DFT results

1. K5Cu3Hf4O12 [P-62m]: HSEsol energy of formation -2.45 eV per atom
2. W₄Ni₅Pt₃ [No. 3]: r2SCAN meta-GGA energy of formation -0.15 eV per atom
3. 4Ha-NbSe₂: r2SCAN+rVV10 energy of formation -1.01 eV per atom
4. Rb₂YPd₅As₂ [No. 63]: r2SCAN meta-GGA energy of formation -0.68 eV per atom
5. Sr2Mg3Se5 [C2/m]: r2SCAN+rVV10 energy of formation -1.77 eV per atom
6. Mg₃TeO₆ [No. 148]: r2SCAN meta-GGA energy of formation -2.34 eV per atom
7. YMgSi2Te6 [R3]: r2SCAN+rVV10 energy of formation -0.62 eV per atom
8. PdHfTi2S6 [Cm]: r2SCAN meta-GGA energy of formation -1.42 eV per atom
9. LiZnInS₃ [No. 160]: r2SCAN meta-GGA energy of formation -1.04 eV per atom
10. KNbTe2 [P63/mmc]: r2SCAN+rVV10 energy of formation -0.78 eV per atom
11. NaLi₂Cu₃Zn₂Al₆S₁₄ [No. 21]: HSE06 hybrid DFT energy of formation -1.11 eV per atom
12. Sc₂Ti₂ON₂ [No. 166]: r2SCAN meta-GGA energy of formation -2.18 eV per atom
13. Cs₃ScTe₃ [No. 12]: r2SCAN+rVV10 energy of formation -1.40 eV per atom
14. Ag₂CuAsO₄ [No. 1]: r2SCAN+rVV10 energy of formation -0.79 eV per atom
15. NaLi₃TiTeSe₃ [No. 62]: r2SCAN+rVV10 energy of formation -1.27 eV per atom
16. TlAc₃O₆ [No. 148]: r2SCAN meta-GGA energy of formation -2.88 eV per atom
17. Mn₂Co₃Ga [No. 164]: r2SCAN meta-GGA energy of formation -0.19 eV per atom
18. rocksalt ErSb [No. 225]: r2SCAN meta-GGA energy of formation -1.34 eV per atom [experiment: formation enthalpy = -218 kJ/mol (direct-reaction calorimetry)]
19. Tl₂V₃HS₆ [No. 193]: r2SCAN+rVV10 energy of formation -0.84 eV per atom
20. ZnWN2 [P63mc]: r2SCAN meta-GGA energy of formation -0.42 eV per atom
21. MgIn2Te4 [I-4]: DFT (PBEsol) energy of formation -0.43 eV per atom
22. BeSiAs₂ [No. 29]: r2SCAN+rVV10 energy of formation -0.29 eV per atom
23. Ti25Pd27Sn26 [R3]: r2SCAN meta-GGA energy of formation -0.60 eV per atom
24. Ge2Sb2O9 [C2/c]: r2SCAN meta-GGA energy of formation -1.57 eV per atom